Calculated properties

According to optB88-vdW, La2Sr3K2O7 (Immm) (under uniaxial strain of +2.4% in the [100] direction) has a strain-induced change in total energy of 4.028 meV per atom and a stress along the uniaxial loading direction (positive for tension) of 2.839 GPa.

According to PBEsol, a freestanding sheet of Bi2Se3 (+0.8% in-plane biaxial strain) has a valence band maximum below the vacuum level of 5.7 eV.

At the PBEsol level, Mg2PBr (R3m) shows a m_e* of 0.16 m0.

At the r2SCAN level, Fe7Pd (Cmmm) shows a DOS near E_F (about ±0.2 eV) of 0.689 states/eV per atom, a spin polarization near the Fermi level of -62.21 % and a largest atomic spin magnetic moment of 2.925 μ_B.

According to revPBE, zinc-blende GaN (under uniaxial strain of +1.5% in the [111] direction) has an average volume per atom of 12 Å³/atom. As measured, unstrained GaN (P63mc) has a volume of 11.52 Å³/atom (diffraction).

At the r²SCAN+rVV10 level, BePbS2 (P-6m2) shows a ρ_calc of 4.703 g/cc, a mean nearest-neighbor separation of 2.341 Å, a lattice constant a of 3.588 Å, a lattice parameter c of 17.76 Å and a mean Be-site bond distance (CN = 3) of 2.072 Å.

According to PBE, SnSiO4 (C2) has a lattice constant a of 5.320 Å, a b-axis length of 9.429 Å, a lattice parameter c of 9.003 Å, a ρ_calc of 3.101 g/cc, a mean nearest-neighbor separation of 1.708 Å and a conventional-cell β of 90.90 degrees.

According to PBEsol, PbTaS3Te (P3m1) (P = 0.5 GPa) has a calculated energy gap of 0.0 eV.

At the PBEsol level, Co4NbTi (F-43m) ((110)-plane biaxial strain: +3%, cell clamped out of plane) shows a mean nearest-neighbor separation of 2.479 Å, a shortest Co–X distance (X in the first shell) of 2.317 Å and a d_max from Co to its first coordination shell of 2.415 Å.

At the PBE level, AlGaP2 (P-4m2) ((001)-plane biaxial strain: +0.5%) shows an ε(0) of 12.

According to PBEsol+U, gaspéite (NiCO3) (ferromagnetic) has a largest atomic spin magnetic moment of 1.701 μ_B. When NiCO3 (R-3c) is measured, the ordered moment is 1.9 μB (for Ni, at 4.5 K, by neutron diffraction, on a powder).

At the PBEsol+D3 level, alpha-Li2O shows a calculated E_g (direct) of 5.274 eV.

At the MACE-MPA-0 (machine-learned potential) level, AlGaIn2Se6 (P-6m2) shows a VRH shear modulus G of 13.57 GPa, an E_Hill of 37.74 GPa, an elastic stiffness constant C11 of 77.77 GPa, an elastic stiffness constant C12 of 68.37 GPa, an elastic stiffness constant C13 of 32.46 GPa and an elastic stiffness constant C33 of 97.77 GPa.

According to PBEsol, SnGe3Si2N8 (Pm) (under uniaxial strain of +1.6% in the [010] direction) has a strain-induced change in total energy of 3.419 meV per atom and a stress along the uniaxial loading direction (positive for tension) of 5.652 GPa.

At the PBE level, Hf6V7Ni (P63/mmc) shows a lattice constant a of 8.041 Å and a lattice parameter c of 8.669 Å.

At the PBE level, HfAl2BaO6 (P4/mmm) shows a lowest zone-center optical phonon frequency (negative if imaginary) of -215.2 cm^-1.

According to PBEsol, HfO2 (P42/nmc) (under uniaxial strain of -1% in the [001] direction) has a lattice constant a of 3.556 Å, a lattice parameter c of 5.080 Å, a ρ_calc of 10.88 g/cc, a mean nearest-neighbor separation of 2.061 Å, a shortest O–X distance (X in the first shell) of 2.061 Å and a d_max from O to its first coordination shell of 2.061 Å. Experiment gives unstrained HfO2 (phase not stated) a density of 10.108 g/cm³ (X-ray diffraction).

At the r2SCAN level, Hg4TeSe3 (P-43m) shows a polycrystalline longitudinal elastic wave velocity v_l of 2.881 km/s, a polycrystalline transverse sound velocity of 1.300 km/s and an elastic-constant Debye temperature T_D of 138.6 K.

At the HSE06@PBE level, trigonal Te (P3221) shows a calculated E_g (direct) of 0.541 eV. Measurements on it find a band gap of 0.34 eV (hexagonal).

According to PBE+D3(BJ), Au2ClI (Amm2) has a VRH shear modulus G of 8.81 GPa, an E_Hill of 23.58 GPa, a ν (Hill average) of 0.338, a polycrystalline longitudinal elastic wave velocity v_l of 2.040 km/s, a polycrystalline transverse sound velocity of 1.010 km/s and an elastic-constant Debye temperature T_D of 112.9 K.

At the PET-OMAD-S (machine-learned potential) level, SiGe11 (P3m1) shows a lowest zone-center optical phonon frequency (negative if imaginary) of 39.55 cm^-1.

According to r2SCAN, a sheet of W2Mo2Se3STe4 (+1.5% biaxial strain in its plane) has a calculated E_g (direct) of 1.244 eV.

At the LDA level, Sn3S5Se (P3m1) ((0001)-plane biaxial strain: -1.5%) shows a harmonic average of the effective mass of holes over crystal directions of 0.517 m0, a strain-induced change in total energy of 4.791 meV per atom and an average in-plane stress (tensile positive) of -2.388 GPa.

According to PBE+U, Zn6Cu2Ir4Gd (Immm) has a total magnetic moment per atom of 0.6 Bohr magnetons per atom.